CsGaSbH (space group P3m1) by SevenNet-l3i5+D3(BJ) (machine-learned potential) → bulk modulus B 27 GPa
BeZn3Te4 (space group P-43m), (111)-plane biaxial strain: +1.5%, cell clamped out of plane by r2SCAN meta-GGA (remark: without LO-TO splitting) → highest optical phonon frequency at Γ 399 cm^-1
Cu2MoBr6 (space group R-3) by PBEsol+SOC → total magnetic moment per atom 0.22 μB/atom
zinc-blende GaN (space group F-43m) by GGA-PBEsol → volume 11.4 A^3/atom [expt.: GaN (P63mc): volume = 11.52 Å³/atom (diffraction)]
ordered HfSe2I0.5Br1.5 (space group P1) by rVV10 (remark: doubtful) → hole effective mass (harmonic mean over directions) 1.457 m_e
AlBN2 (space group R3m), P = 15 GPa by r2SCAN meta-GGA → ΔV/V0 -5.045 %
BiAsSe (space group C2/m), P = 2 GPa by r2SCAN+D3(BJ) → cell length a 5.666 angstrom, unit-cell parameter b 5.619 angstrom, unit cell dimension c 9.898 angstrom, calculated density 7.650 g/cc, nearest-neighbor distance averaged over all atoms 2.686 angstrom, d_min(As–first shell) 2.454 angstrom
SrAg2PtGe (space group I4mm) by HSE06 hybrid DFT → theoretical energy gap 0.00 eV
BaZn (space group R-3m) by MACE-MPA-0 (machine-learned potential) → energy relative to the CsCl-type phase -12.02 meV/atom
Au2AgZn (space group P4/mmm) by MACE-MPA-0 (machine-learned potential) → C44 43.10 GPa, Poisson's ratio (Hill) 0.412, longitudinal sound velocity vl (polycrystalline) 3.080 km s⁻¹, vt (polycrystal) 1.193 km s⁻¹, θD^el 156.2 K
BaSi2 (space group P6/mmm) by DFT-LDA → near-Fermi-level density of states (DOS, window half-width ≈ 0.2 eV) 0.576 states/eV per atom, average band velocity magnitude at EF 5.677 10⁵ m/s
Ru5CoAl6 (space group P4/mmm) by DFT-LDA (remark: doubtful: it includes the strain energy of another functional's geometry) → ΔHf -0.62 eV atom⁻¹